Calculated properties

| Crystal | Space group | System | Theory | Result | measured |
|---|---|---|---|---|---|
| cubic IrSeI | F-43m, cubic | - | optB86b-vdW | D_calc 8.15 g cm⁻³ | - |
| tetragonal silver hexafluorotantalate (AgTaF6) | P42/mcm, tetragonal | - | GGA-PBE | average volume per atom 16.0 Å3/atom | volume = 14.98 Å³/atom (diffraction) |
| monoclinic FeWCl6 (iron tungsten chloride) | Cc, monoclinic | element: W | r2SCAN+U+V (U and V by linear response) | highest r2SCAN+U+V on-site magnetic moment 4.09 μB | - |
| Pb2FeCl2F4 | I4/mmm | - | r²SCAN | magnetic moment per atom 0.00 μB per atom | - |
| hexagonal FeCo2Ge2 (iron cobalt germanide) | P-6m2, hexagonal | - | r²SCAN | largest atom-resolved magnetic moment 2.09 μB; volume magnetization μ_0M 0.92 T; absolute value of the spin polarization at E_F 62 %; energy by which FM order is favored over the best competing order 6.3 meV per magnetic atom | - |
| orthorhombic LuWN3 (lutetium tungsten nitride) | P212121, orthorhombic | - | HSE | calculated energy band gap 1.69 eV | - |
| CeCu3Mn4O12 | Im-3 | - | derived from a Pourbaix diagram (r2SCAN, with tabulated energies of ions and oxides) | maximum Pourbaix decomposition energy per Mn atom at pH 14 from 0.6 to 1.5 V 0.90 eV | - |
| hexagonal MoLiON | P63mc, hexagonal | - | GGA-PBE | magnetic moment per atom 0.00 μB per atom | - |